First-principles data

cubic calcium scandium silicate [Ia-3d] was studied in DD-r²SCANH, where its calculated energy gap equals 7.6 eV.

Within HSE06, rhombohedral AlAcF6 [R-3m] is found to have a calculated energy gap of 9.9 eV.

Within HSE06, monoclinic PdI3Cl [Cc] is found to have a calculated energy gap of 0.6 eV.

RbSH [P21/m] was studied in r2SCAN, where its calculated energy gap equals 3.7 eV.

Within HSE06, monoclinic HgAl2Te4 [C2/m] is found to have a calculated energy gap of 2.0 eV.

Within HSE06, tetragonal ThTiO4 [I41/a] is found to have a calculated energy gap of 5.5 eV.

rhombohedral Ca2AlAsO6 [R-3] was studied in HSE06, where its calculated energy gap equals 4.6 eV.

cubic Fe3Co4Ir [Im-3m] was studied in r2SCAN, where its calculated energy gap equals 0.0 eV.

Within HSE06, Ga(OH)F2 [C2/c] is found to have a calculated energy gap of 5.9 eV.

orthorhombic FeNi3B5 [Cmcm] was studied in r2SCAN, where its calculated energy gap equals 0.0 eV.

Within r2SCAN, tetragonal CsCu2Se2 [I4/m] is found to have a calculated energy gap of 0.0 eV.

monoclinic RbAgHgTe2 [P2/m] was studied in HSEsol, where its calculated energy gap equals 0.7 eV.

Within r2SCAN, orthorhombic YCo2Ni3P3 [Cmcm] is found to have a calculated energy gap of 0.0 eV.

SrSe7O15 [Pm] was studied in HSE06, where its calculated energy gap equals 4.2 eV.

Within HSE06, Cs2NiAs2 [Ibam] is found to have a calculated energy gap of 0.0 eV.

Li4SiO3(O2) [P21/m] was studied in HSE06, where its calculated energy gap equals 6.1 eV.

Sc2ClF5 [Amm2] was studied in HSE06, where its calculated energy gap equals 6.2 eV.

Within r2SCAN, orthorhombic WCr2Si6 [Fmmm] is found to have a calculated energy gap of 0.0 eV.

Within r2SCAN, monoclinic CaLa2TiO6 [P21/c] is found to have a calculated energy gap of 3.7 eV.

Within r²SCAN0, rhombohedral potassium hexafluorophosphate [R-3m] is found to have a calculated energy gap of 11.5 eV.

orthorhombic Hg4OF2 [Fdd2] was studied in HSE06, where its calculated energy gap equals 1.8 eV.

Within HSE06, tetragonal Rb2OsO2Br4 [I4/mmm] is found to have a calculated energy gap of 2.9 eV.

cubic Ta3Co8Si3 [Fm-3m] was studied in r2SCAN, where its calculated energy gap equals 0.0 eV.

monoclinic KCuSe [P21/c] was studied in r²SCAN+rVV10, where its calculated energy gap equals 0.5 eV.

CrIBr2 [P-1] was studied in HSE06, where its calculated energy gap equals 2.4 eV.

hexagonal Na2LiSb [P63/mmc] was studied in r²SCANh, where its calculated energy gap equals 1.7 eV.

orthorhombic Cs2AgIBr2 [Pnma] was studied in an optimally tuned hybrid with spin-orbit coupling, where its calculated energy gap equals 5.5 eV. Measurements on Cs2AgIBr2 (Pnma) find a band gap of 3.53 eV (powder, UV-vis absorption).

Within HSE06, cubic RbZnBr3 [Pm-3m] is found to have a calculated energy gap of 1.5 eV.

Cs2HfCl6 [P-3m1] was studied in HSEsol, where its calculated energy gap equals 5.5 eV. Experiment gives Cs2HfCl6 (Fm-3m) an optical gap of 5.6 eV (powder, photoluminescence excitation maximum of the intrinsic 375 nm emission).

orthorhombic Zr2OsPtSb2 [Pmn21] was studied in HSE06, where its calculated energy gap equals 1.6 eV.

Within r2SCAN, tetragonal Ni3BeGa2 [P4/mmm] is found to have a calculated energy gap of 0.0 eV.

NaPbLuF6 [P-62c] was studied in PBE0, where its calculated energy gap equals 6.5 eV.